First-principles data

strontium cerium oxide (SrCeO3) in P3m1, No. 156, (0001)-plane biaxial strain: -3% by SevenNet-0 (machine-learned potential) → volume 15.3 Å³ per atom
Pb2AsI in Amm2, No. 38 by rev-vdW-DF2 → volume 33.0 Å³ per atom
wurtzite indium(III) arsenide by DFT-LDA → volume 27.6 Å³ per atom [lab value: InAs (F-43m): volume 27.79 Å³/atom (diffraction)]
Ta4InTe4Se4 in F-43m, No. 216 by DFT (PBE) → volume 26.8 Å³ per atom
GaAl2P3 (gallium aluminum phosphide) in P3m1, No. 156 by WC → volume 20.7 Å³ per atom
ordered Sn0.125Ge0.875 in Cm, No. 8, (001)-plane biaxial strain: +2% by GFN1-xTB (tight binding) → volume 25.7 Å³ per atom
Sr3ScNbO7 in I4mm by SevenNet-l3i5 (machine-learned potential) → volume 14.8 Å³ per atom
intermetallic NiCu3 in R-3m, No. 166 by PET-OMat-S (machine-learned potential) → volume 11.5 Å³ per atom
zinc-blende HgSe in F-43m, +4.5% biaxial strain in the (001) plane by DFT (PBE) → volume 31.6 Å³ per atom [lab value: unstrained HgSe (F-43m): volume 27.98 Å³/atom (diffraction)]
MgBe2N2 (magnesium beryllium nitride) in P-3m1, No. 164 by DFT (PBEsol) → volume 7.6 Å³ per atom [lab value: volume 7.70 Å³/atom (diffraction)]
intermetallic NiFe in Pmmn, No. 59 by MEAM (force field) → volume 11.5 Å³ per atom [lab value: NiFe (P4/mmm): volume 11.49 Å³/atom (diffraction)]
γ-lithium metaaluminate, (001)-plane biaxial strain: +0.5% by PET-OMAD-S (machine-learned potential) → volume 10.5 Å³ per atom [lab value: unstrained LiAlO2 (P41212): volume 10.43 Å³/atom (345 K, diffraction)]
ordered GaSe0.75S0.25 in P3m1, No. 156 by r²SCAN+D3(BJ) → volume 23.7 Å³ per atom
Gd2Pt2Ge in Fdd2 by PBE+U → volume 21.4 Å³ per atom
BaMnPSb in I4/mmm, No. 139 by DFT (PBEsol) → volume 24.9 Å³ per atom
L12 Ni3Pt in Pm-3m by revPBE → volume 12.5 Å³ per atom
cesium monoxide (Cs2O) in R-3m, No. 166, -1.5% [1-100] uniaxial strain by DFT (PBE) → volume 39.0 Å³ per atom [lab value: unstrained Cs2O (R-3m): volume 33.10 Å³/atom (diffraction)]
HfNi4As2 in P42/mnm by DFT (PBE) → volume 13.3 Å³ per atom
ScGaAlN3 in I4mm by DFT (PBE) → volume 10.1 Å³ per atom
LaLuAl2O6 (lanthanum lutetium aluminum oxide) in R32, No. 155, (0001)-plane biaxial strain: +2% by PET-OMAD-S (machine-learned potential) → volume 10.9 Å³ per atom
Sc2Ti2O7 (scandium titanium oxide) in Fd-3m, No. 227 by DFT (PBEsol) (remark: doubtful) → volume 10.6 Å³ per atom
MnFeGaAs (manganese iron gallium arsenide) in P21, No. 4 by DFT-LDA → volume 12.3 Å³ per atom
TiRu3O8 (titanium ruthenium oxide) in P2/m, No. 10, (001)-plane biaxial strain: -3% by GFN1-xTB (tight binding) → volume 9.9 Å³ per atom
ZrMo2ReS8 (zirconium molybdenum rhenium sulfide) in P3m1, No. 156, (0001)-plane biaxial strain: +2.4% by PBE+D3(BJ) → volume 19.0 Å³ per atom
Sn3Zn5Se7Te in Pm, No. 6 by rev-vdW-DF2 → volume 27.6 Å³ per atom
Ni2AlAs in Pmc21, -2% biaxial strain in the (010) plane by PET-OMat-S (machine-learned potential) → volume 13.3 Å³ per atom
ordered Hf0.5Zr0.5N in C2/m, No. 12, -3.6% [010] uniaxial strain by CHGNet 0.3.0 (machine-learned potential) → volume 11.9 Å³ per atom
Li3Cd in Fm-3m by PBE+D4 → volume 18.2 Å³ per atom
ordered In0.25Ga0.75N in P3m1, No. 156 by GFN1-xTB (tight binding) → volume 13.9 Å³ per atom
NaMn4O8 in R-3m by PET-OMat-S (machine-learned potential) → volume 13.3 Å³ per atom
LaScB2S6 in R-3, No. 148 by r2SCAN meta-GGA → volume 22.0 Å³ per atom
Co2NiSi6 (cobalt nickel silicide) in I4/mmm, No. 139, -2% [100] uniaxial strain by DFT-LDA → volume 12.2 Å³ per atom